First-principles data

[PBE+D3(BJ)] ZrVS2Se2 (Pm): lattice constant a = 5.761 Å, lattice constant b = 3.476 Å, lattice constant c = 6.031 Å, density = 5.008 g/cm³, mean distance to the nearest neighbour = 2.458 Å, β of the conventional cell = 90.03 °
[r²SCAN] Zr2CS MAX phase, +1.2% biaxial strain in the (11-20) plane: lattice constant a = 3.452 Å, lattice constant c = 12.35 Å, density = 5.957 g/cm³, mean distance to the nearest neighbour = 2.425 Å, shortest distance from C to its first shell of neighbours = 2.328 Å, longest distance from C to its first shell of neighbours = 2.350 Å [measured: unstrained Zr2CS (P63/mmc): a = 3.41, c = 12.148 Å (powder XRD), density 6.2 g/cm³]